Simulation summary

We ran mBEEF on Cu2In2STe3 [C2] and found that its calculated minimum vertical band gap is 0.367 eV. In the lab, unstrained CaO (NaCl type, Fm-3m) shows a smallest direct gap of 6.88 eV (single crystal, 2 K, direct gap at X point). When B1 quicklime (+0.8% isotropic strain within the (111) plane) is calculated with DFT (LDA), the calculated minimum vertical band gap is 3.802 eV. We ran PET-OMAD-S (machine-learned potential) on In2Ga4P3Sb3 [P3m1] (remark: without LO-TO splitting) and found that its top zone-centre optical mode is 344 1/cm. We ran r²SCANh on tetragonal Pb2InTaO6 (lead indium tantalate) [P4/mmm, no. 123] and found that its calculated band-gap energy is 2.69 eV. We ran DFT-PBEsol on rhombohedral Au1 K4 P2 Rb1 [R-3m, no. 166] and found that its bulk elastic modulus is 22 GPa. When Co6ZnGaSn4 [P6/mmm] is calculated with DFT-r2SCAN (remark: doubtful), the cell volume per atom is 16.4 Å3/atom. When rhombohedral Cl6 Cu2 Zr1 [R3, no. 146] is calculated with mTASK (remark: doubtful), the electron effective mass m* is 3.06 m₀. We ran DFT-r2SCAN on cubic Ba2 Mn1 O6 Te1 [Fm-3m, no. 225] (-1.5% isotropic strain within the (001) plane) (remark: not the ground state) and found that its frequency of the lowest Γ-point optical mode (negative values denote imaginary frequencies) is 99.81 1/cm. We ran DFT-PBEsol on LaRh2Si2P [I4/mmm] and found that its cell volume per atom is 18.8 Å3/atom. When cubic Mg1 S2 [Pa-3, no. 205] (+2% biaxial strain in (001), no Poisson relaxation) is calculated with DFT-r2SCAN, the calculated band-gap energy is 2.77 eV. When hexagonal Ba1 Bi1 Li1 [P63/mmc, no. 194] is calculated with DFT-PBEsol (remark: doubtful), the average high-frequency dielectric constant is 13.09, the average lattice thermal conductivity at 300 K is 1.833 W/(m K), the lattice thermal conductivity κ⊥ (normal to c) at 300 K is 1.854 W/(m K), the phonon thermal conductivity along the c-axis at 300 K is 1.790 W/(m K), the average lattice thermal conductivity of the isotopically pure crystal at 300 K is 1.907 W/(m K) and the directionally averaged long-wavelength refractive index is 3.618. We ran TASK on CSi4 [R-3m] and found that its mean density of states in a window of roughly ±0.2 eV centred on EF is 0.091 states/eV per atom. When Ti3Al [Pm-3m] (on the lattice of Ti3In) is calculated with DFT-r2SCAN (remark: doubtful), the average Fermi velocity is 1.631 10⁵ m/s. When orthorhombic Co2C (dicobalt carbide) [Pnnm, no. 58] is calculated with PBEsol+DMFT, the largest long-lived d-shell local moment in the paramagnetic state is 0.214 μ_B, the largest unscreened (instantaneous) d-shell local moment is 1.450 μ_B and the quasiparticle mass enhancement is 1.517. We ran BEEF-vdW on tetragonal Ca1 Sb1 Sr1 [I4/mmm, no. 139] and found that its bulk elastic modulus is 31 GPa. When HgMg3Te2Se2 [Cmm2] is calculated with DFT-HSE06, the calculated band-gap energy is 1.86 eV. We ran MS2 on Pd6InSn [Fm-3m] and found that its cell volume per atom is 15.7 Å3/atom. We ran BEEF-vdW on tetragonal Hg1 Li2 S2 [I4/mmm, no. 139] and found that its formation energy per atom is -0.80 eV per atom. We ran N12 on cubic Al1 Cu1 Ir1 Ni1 [F-43m, no. 216] and found that its mean density of states in a window of roughly ±0.2 eV centred on EF is 0.432 states/eV per atom, its average Fermi velocity is 4.668 10⁵ m/s, its G_VRH is 57.32 GPa, its polycrystalline Young's modulus (Hill) is 157.1 GPa, its elastic stiffness c11 is 224.6 GPa and its elastic stiffness c12 is 189.7 GPa. We ran DFT-HSE06 on hexagonal N2 Te1 Zr2 [P63/mmc, no. 194] (at 15 GPa) and found that its frequency of the lowest Γ-point optical mode (negative values denote imaginary frequencies) is 87.25 1/cm. In experiments on CuGaO2 (R-3m), a = 2.977, c = 17.171 Å (delafossite) and the density is 6.034 g/cm³ (X-ray). We ran DFT-r2SCAN on delafossite copper gallium oxide [R-3m, no. 166] and found that its unit cell dimension a is 2.974 Å, its unit-cell parameter c is 17.19 Å, its calculated density is 6.251 g/cc, its average nearest-neighbour interatomic distance is 1.890 Å and its shortest interatomic distance involving Cu is 1.856 Å. We ran DFT-HSE06 on rhombohedral B1 In1 P1 Sb1 [R3m, no. 160] (uniaxial strain ε = -1% along [0001]) and found that its calculated minimum vertical band gap is 1.236 eV. We ran r²SCAN+rVV10 on MgCd3S2Se2 [Pm] and found that its electron effective mass m* is 0.16 m₀. When tetragonal Cu2 La1 O2 Sc1 Te2 [P4mm, no. 99] is calculated with WC (remark: doubtful: it includes the strain energy of another functional's geometry), the formation energy per atom is -1.78 eV per atom. When tetragonal Ba1 Mg2 Pt1 Si1 [I4mm, no. 107] is calculated with PET-OMAD-S (machine-learned potential), the elastic stiffness c44 is 24.40 GPa, the Poisson's ratio (Hill) is 0.305, the vL (polycrystal) is 3.898 km s⁻¹, the vt (polycrystal) is 2.067 km s⁻¹ and the Debye temperature (elastic) is 242.1 K. When InGa3P3Sb [R3m] is calculated with DFT-r2SCAN, the unit cell dimension a is 4.056 Å, the unit-cell parameter c is 39.90 Å, the calculated density is 4.721 g/cc, the average nearest-neighbour interatomic distance is 2.424 Å, the shortest bond length from Sb to its first coordination sphere is 2.556 Å and the longest Sb–neighbour distance in the first coordination sphere is 2.643 Å. When monoclinic Cd1 K2 S4 Sn1 [C2, no. 5] is calculated with DFT-r2SCAN, the calculated minimum vertical band gap is 2.411 eV. We ran HLE16 on orthorhombic Ca3 Mg1 O4 [Cmmm, no. 65] and found that its calculated band-gap energy is 4.83 eV. We ran DFT-r2SCAN on tetragonal Nb2 Rh1 Ta1 [P4/mmm, no. 123] and found that its calculated band-gap energy is 0.00 eV. We ran MACE-MPA-0 (machine-learned potential) on A15 Ta3Au [Pm-3n] (-1% biaxial strain in the (001) plane) (remark: without LO-TO splitting) and found that its top zone-centre optical mode is 93 1/cm. Experiment gives Cd0.2Zn0.8S (alloy, F-43m) a band gap of 3.25 eV (film, 190 nm, optical absorption). When rhombohedral ordered Cd0.2Zn0.8S [R3m, no. 160] is calculated with DFT-PBEsol, the calculated band-gap energy is 1.53 eV. When Rh2AgSn [Fm-3m] is calculated with DFT-r2SCAN, the mean density of states in a window of roughly ±0.2 eV centred on EF is 0.386 states/eV per atom, the average Fermi velocity is 5.387 10⁵ m/s, the unscreened plasma energy averaged over polarisation directions is 5.045 eV and the (ρλ)_avg over directions is 14.55 10⁻¹⁶ Ω m².